compound	space group	functional	remark	atomic volume [A^3/atom]	expt.
La2OsRhSi4	Pm	PBEsol	-	19	-
As1 O3 Sc1	R3m, rhombohedral	SevenNet-0 (machine-learned potential)	-	15	-
InGa5TeSe2S3	Cm	r2SCAN+D3(BJ)	-	25	-
CdHg5S2Se2Te2	C2	Stillinger-Weber (force field)	-	29	-
TaNb3W3	Cmcm	PBEsol	doubtful: it relaxed to a cell whose proportions differ from the given one's by over 8%	17	-
SnSiC4N8	P-43m	PET-MAD-S 1.6 (machine-learned potential)	-	24	-
Ga2 Ge2 O7	C2/c, monoclinic	SevenNet-l3i5 (machine-learned potential)	-	13	-
Ga1 Pt1 Si1	P4/nmm, tetragonal	PBEsol	-	17	-
PbTe	P63/mmc	PBEsol	-	34	PbTe (Fm-3m): volume 29.18 Å³/atom (diffraction)
thortveitite-type Y₂Si₂O₇	-	PBEsol	-	13	volume 12.92 Å³/atom (280 K, diffraction)
rhombohedral BaCeO₃	R3̄c, rhombohedral	PBEsol	-	17	volume 17.32 Å³/atom (diffraction)
CdHg3S2SeTe	Amm2	r2SCAN	-	29	-
Al2Mo5	R-3m	r2SCAN	-	15	-
Ag1 Cu2 S8 Ti3	R3̄m, rhombohedral	LDA	-	17	-
As1 Co1 O4	Imma, orthorhombic	HSE06	-	10	-
Ge8 Si1 Sn5	Cm, monoclinic	PBEsol	-	27	-
Hf1 Ir1 Si2 Y2	P4̄m2, tetragonal	PBEsol	-	20	-
AgAuCu2In8	I4/mmm	mBEEF	-	22	-
Ba2 Bi1 H2 Mg2 Sb1	P2₁/m, monoclinic	WC	-	25	-
vacancy-ordered double perovskite Rb₂SnCl₆	-	HISS	-	30	volume 28.94 Å³/atom (diffraction)
Br1 Cd1 I5 In1 Rb1	P1, triclinic	HSE06	-	45	-
Al3 Hf1	Fmmm, orthorhombic	BEEF-vdW	-	17	-
N5 Nb4	I4/m, tetragonal	PBEsol	-	11	volume 11.28 Å³/atom (diffraction)
Ba1 La2 O2	I4/mmm, tetragonal	r2SCAN	-	35	-
Ge1 Hf1 Ti1	P6̄2m, hexagonal	PBEsol	-	17	-
Ga4 Pd3 Sr2 Zn1	P4̄m2, tetragonal	PET-OMat-S (machine-learned potential)	-	21	-
ordered Zn₀.₄Cd₀.₂Hg₀.₄Se₀.₄Te₀.₆	P1, triclinic	PBEsol	-	29	-
Mg2Hf2Zn3Cd	Fmmm	PBEsol	-	18	-
Fe1 La2 O6 Pd1	R3̄, rhombohedral	PET-OMat-S (machine-learned potential)	not the ground state	13	-
Cd1 Cl2 F1 K1	P2₁/m, monoclinic	PBEsol	-	25	-
Au4 Ge1 Sr5	P4/mmm, tetragonal	MACE-MPA-0 (machine-learned potential)	-	29	-
Cs2 F5 O1 Sb1	I4mm, tetragonal	r2SCAN	-	22	-